ordered Sn0.5Ge0.5Te2 (Cmc21, #36), -0.75% biaxial strain in the (010) plane by rev-vdW-DF2 → density of states within about 0.4 eV of the Fermi level 0.442 states/eV per atom
HfSiC2 (P63mc, #186), at 10 GPa by PET-OMAD-S (machine-learned potential) → volume 12.4 Å³ per atom
YSc2InN4 (I4/mmm) by AM05 (remark: without LO-TO splitting) → top optical phonon 543 cm⁻¹
rock-salt zirconium nitride (Fm-3m, #225), +0.75% uniaxial strain along [001] by rev-vdW-DF2 → volume 12.2 Å³ per atom [lab value: unstrained ZrN (Fm-3m): volume = 11.99 Å³/atom (diffraction)]
tin vanadium oxide Sn3V2O8, 2D sheet, +3.6% biaxial strain in its plane by r2SCAN+rVV10 → electron affinity 3.54 eV
lead ruthenium oxide Pb3Ru2O7 (I4/mmm, #139) by GGA-PBEsol → computed band gap 0.00 eV
Rb2YCuCl6 (Fm-3m) by PET-OMat-S (machine-learned potential) → volume 28.1 Å³ per atom
cobalt tin oxide Co2Sn3O8 (R-3m, #166) by PBE+U → largest spin moment on one atom 2.670 μB
Al8P7N (R3m, #160) by MACE-MPA-0 (machine-learned potential) → lowest optical phonon at the zone centre (negative if imaginary) 48.49 cm⁻¹
CoAs (Pnma), +3% biaxial strain in the (001) plane, other dimensions held by PW91 → net moment 0.13 μB per atom
Ta-Zn compound Ta3Zn (Pmm2, #25) by MACE-MPA-0 (machine-learned potential) → volume 17.3 Å³ per atom
gold(I) bromide (AuBr) (P42/ncm, #138), -4.5% uniaxial strain along [100] by PBE+D3(BJ) → volume 27.1 Å³ per atom [lab value: unstrained AuBr (P42/ncm): volume = 28.02 Å³/atom (diffraction)]
HfNb3O8 (Immm) by BLYP (remark: doubtful: it includes the strain energy of another functional's geometry) → energy of formation -2.82 eV per atom
bismuth chloride (BiCl3), 2D sheet by HSEsol → electron affinity 4.13 eV
manganese platinum arsenide MnPtAs (P-62m, #189), spins ferromagnetic by GGA-PBE (remark: doubtful) → energy of formation -0.18 eV per atom
ordered RuBr1.5I1.5 (Amm2, #38), +1.6% biaxial strain in the (100) plane by PBE+rVV10L → density of states within about 0.2 eV of the Fermi level 0.768 states/eV per atom
CaF2-type nickel disilicide by DFT-LDA (remark: without LO-TO splitting) → top optical phonon 343 cm⁻¹
tungsten disulfide (WS2), 2D sheet by GGA-PBEsol → ionization potential 5.74 eV
strontium molybdenum iron oxide Sr4MoFe3O12 (P4/mmm, #123) by MS2 → density of states within about 0.4 eV of the Fermi level 0.235 states/eV per atom, spin polarisation near the Fermi level -75.07 %, largest spin moment on one atom 1.375 μB
potassium scandium copper oxide KSc2CuO4 (C2/m, #12), at 2 GPa by GGA-PBE → computed band gap 2.57 eV
ordered Sn0.25Ge0.5Si0.25O2 (Cmmm, #65), -1% uniaxial strain along [100] by DFT-LDA → energy relative to the unstrained cell 1.337 meV/atom, uniaxial stress, positive in tension -4.525 GPa
Ta2MnFe (P4/mmm) by DFT-LDA (remark: doubtful) → mean Fermi velocity 3.285 10⁵ m/s
GeBi2SeTe3 (Imm2, #44) by GGA-PBE → energy of formation -0.10 eV per atom
germanium diiodide (GeI2), 2D sheet by HSE06@PBE → ionization potential 6.13 eV
ordered Al0.5In0.5GaZnO4 (Pm, #6), -0.5% uniaxial strain along [100] by GGA-PBEsol → mean electron mass 0.22 electron masses
InGaN2 (P3m1), -1.5% biaxial strain in the (11-20) plane by GFN1-xTB (tight binding) → energy relative to the unstrained cell 3.467 meV/atom, mean in-plane stress, positive in tension -2.495 GPa
GeSi5 (I-4m2, #119), -1% biaxial strain in the (110) plane by GFN1-xTB (tight binding) (remark: without LO-TO splitting) → top optical phonon 450 cm⁻¹
In4Ga2P3As3 (Cm, #8) by PET-MAD-S 1.6 (machine-learned potential) → shear modulus (Hill average) 33.31 GPa, Young's modulus (Hill average) 84.94 GPa, Poisson's ratio (Hill average) 0.275, Vickers hardness (empirical estimate) 5.030 GPa, longitudinal speed of sound in a polycrystal 4.612 km/s, transverse speed of sound in a polycrystal 2.569 km/s
Ti-Nb-Co-Al compound TiNbCo4Al2 (Pmm2, #25) by GGA-PBEsol → energy of formation -0.28 eV per atom
sodium niobium oxide Na3NbO8 (I-42m, #121) by SCAN → computed band gap 3.29 eV
FeMn2CSn (P4/mmm, #123) by GGA-PBEsol → net moment 0.58 μB per atom
Y-Fe-Al compound YFe3Al9 (C2/m, #12) by GGA-PBE → volume 15.1 Å³ per atom